DFT results

compound, space group, theory, Reuss bulk modulus at 300 K by r2SCAN [GPa], measured
LaCoNiAs2, P4/nmm, "r²SCAN, Reuss's bound at 300 K", 122.7, -
Nd2Co2In, Cmmm, "r²SCAN, Reuss's bound at 300 K", 62.3, -
B8 BaO, -, "r²SCAN, Reuss's bound at 300 K", 69.9, BaO (Fm-3m): bulk modulus = 75.4 GPa
LiAgO, I4/mmm, "r²SCAN, Reuss's bound at 300 K", 65.9, -
YNi5B2, Immm, "r²SCAN, Reuss's bound at 300 K", 185.0, -
Th3N4, R-3m, "r²SCAN, Reuss's bound at 300 K", 142.0, -
BaLa2O4, Pnma, "r²SCAN, Reuss's bound at 300 K", 84.1, -
CaDyScSe4, P2/m, "r²SCAN, Reuss's bound at 300 K", 46.0, -
Hf4ZnC2N, R-3m, "r²SCAN, Reuss's bound at 300 K", 166.4, -
Sm2Ir2Cu, Immm, "r²SCAN, Reuss's bound at 300 K", 121.4, -
Hf2ZrSi2, P4/mbm, "r²SCAN, Reuss's bound at 300 K", 139.3, -
AgIn3P2Se2, P-4m2, "r²SCAN+rVV10, Reuss's bound at 300 K", 60.9, -